First-principles data

crystal & space group & system & lab value & method & volume per atom [Å³/atom] \\
\hline
Lu$_3$Si$_5$N$_9$O & Pbcm, orthorhombic & - & - & DFT-r2SCAN & 11.6 \\
BaBiO3 & Pm-3m & at 6 GPa & BaBiO3 (C2/m) at ambient pressure: volume = 16.35 Å³/atom (diffraction) & LAK & 16.4 \\